First-principles data

- As1 Cr2 O8 Y1 [Cm]: r2SCAN+U K_0 74 GPa
- Al1 La2 Pd2 [C2/c]: r2SCAN K_0 80 GPa
- In1 Pd2 Zr2 [P4/mbm]: r2SCAN K_0 139 GPa
- Sr4Al6O12Se [I-43m]: r2SCAN+rVV10 K_0 89 GPa
- B2 C1 Ce1 [R-3m]: r2SCAN K_0 156 GPa
- NiSi2 [Fm-3m]: PBEsol K_0 160 GPa
- Ca1 O8 Si3 Zn1 [P-1]: r2SCAN K_0 84 GPa
- C4 Ti3 W1 [I4/mmm]: r2SCAN K_0 301 GPa
- Rb2InGe4As7 [Cm]: r2SCAN+rVV10 K_0 23 GPa
- Al1 Ga3 Sr3 [C2/m]: r2SCAN+rVV10 K_0 39 GPa
- defect chalcopyrite HgGa2Se4 [I-4]: r2SCAN+rVV10 K_0 41 GPa [measured: bulk modulus = 39 GPa (powder, high-pressure XRD to 13.2 GPa in methanol-ethanol)]
- Co3 Sc2 Ta1 [P-3m1]: r2SCAN+rVV10 K_0 145 GPa
- Dy1 Na1 O2 [C2/c]: r2SCAN K_0 104 GPa